Within HSE06 hybrid DFT, cubic TaRuAs (No. 216) (-1.5% biaxial strain in the (111) plane) is found to have a calculated smallest direct gap of 1.783 eV.

Sn3ZnO4 (Amm2) was studied in MS0, where its hole mass (harmonic mean over directions) equals 0.702 m_e.

cubic La₃GaC (No. 221) was studied in PET-OMat-S (machine-learned potential), where its longitudinal speed of sound in a polycrystal equals 4.079 km/s, its transverse speed of sound in a polycrystal equals 2.359 km/s and its elastic Debye temperature equals 257.6 K.

Within DFT (PBEsol), Hf2RhCu3 (P4mm) (at 8 GPa) is found to have a lowest optical phonon at the zone centre (negative if imaginary) of 83.69 cm⁻¹.

Within DFT (PBEsol), cubic Hg₃PbS₄ (No. 215) is found to have a transverse speed of sound in a polycrystal of 1.000 km/s and an elastic Debye temperature of 112.2 K.

Within DFT-LDA, orthorhombic ordered Hf₀.₅Zr₀.₅Pd₂ (No. 65) is found to have a density of states within about 0.4 eV of the Fermi level of 0.542 states/eV per atom.

hexagonal Li₅Ag (No. 189) was studied in MACE-MPA-0 (machine-learned potential), where its energy of formation equals -0.10 eV per atom.

RbNiSe2 (I-4m2) was studied in DFT (PBEsol), where its energy of formation equals -0.51 eV per atom.

Within HSE06 hybrid DFT, cubic TiPdAuIn (No. 216) is found to have a lowest optical phonon at the zone centre (negative if imaginary) of 83.54 cm⁻¹.

trigonal InGa₂Al₃P₆ (No. 156) was studied in r2SCAN meta-GGA (remark: without LO-TO splitting), where its top optical phonon equals 468 cm⁻¹.

tetragonal Sc₃Pd₂Mg (No. 123) was studied in DFT (PBEsol), where its lowest optical phonon at the zone centre (negative if imaginary) equals 81.28 cm⁻¹.

As measured, FeAl (Pm-3m) has a volume of 12.32 Å³/atom (diffraction). CsCl-type FeAl was studied in DFT (PBEsol), where its volume equals 11.5 Å³ per atom.

Within r2SCAN meta-GGA, L12 TiPt₃ (No. 221) (+2% uniaxial strain along [111]) is found to have a lowest optical phonon at the zone centre (negative if imaginary) of 88.37 cm⁻¹.

Within PET-OMAD-S (machine-learned potential), AgCuIn2Se4 (I-4) (+1.5% shear strain between [001] and [100]) is found to have a lowest optical phonon at the zone centre (negative if imaginary) of 34.33 cm⁻¹.

Within revPBE0, trigonal InGaAl₄P₆ (No. 156) (-1% biaxial strain in the (0001) plane) is found to have a calculated smallest direct gap of 3.202 eV.

Within rVV10, monoclinic NiAlF₆ (No. 12) (on the lattice of PtAlF6) is found to have a lowest optical phonon at the zone centre (negative if imaginary) of 133.6 cm⁻¹.

Mg2Zn2S3Te (Cmmm) was studied in r2SCAN meta-GGA, where its lowest optical phonon at the zone centre (negative if imaginary) equals -119.9 cm⁻¹.

Within r2SCAN+D3(BJ)-ATM, K2MgGeO4 (I-4) is found to have a mean electronic relative permittivity of 2.671, a long-wavelength refractive index (mean over directions) of 1.634 and a birefringence (extraordinary less ordinary index) of -0.012.

LiZrRuAs (F-43m) was studied in DFT (PBEsol), where its hole mass (harmonic mean over directions) equals 0.639 m_e, its shear modulus (Hill average) equals 65.06 GPa, its Young's modulus (Hill average) equals 171.3 GPa, its elastic constant C11 equals 211.5 GPa and its elastic constant C12 equals 127.8 GPa.

monoclinic Sc₆Se₃TeO₂ (No. 12) was studied in r2SCAN+D3(BJ), where its density of states within about 0.4 eV of the Fermi level equals 0.524 states/eV per atom and its energy of mixing from Sc2SeTe and Sc2SeO in the R-3m structure equals 179.5 meV/atom.

Within r2SCAN meta-GGA, rhombohedral Sc₂PbHfO₆ (No. 146) is found to have a calculated smallest direct gap of 3.584 eV.

cubic PbZrF₆ (No. 225) was studied in r2SCAN meta-GGA, where its mean electron mass equals 1.29 electron masses.

Within DFT-LDA, tetragonal NaAgMgSiTe₄ (No. 82) is found to have a calculated band gap of 1.33 eV.

orthorhombic ZrCu₂Ni₂Ga (No. 44) (-1% biaxial strain in the (001) plane) was studied in r2SCAN meta-GGA, where its volume equals 13.1 Å³ per atom.